Calculated properties

| Compound | Space group | Case | Theory | Average volume per atom [Å^3/atom] | experimental value |
|---|---|---|---|---|---|
| AlScO₃ | R3c | +1% isotropic strain within the (0001) plane | rigid-ion Morse (force field) | 10.2 | unstrained AlScO3 (Pnma): volume 9.30 Å³/atom (293 K, diffraction) |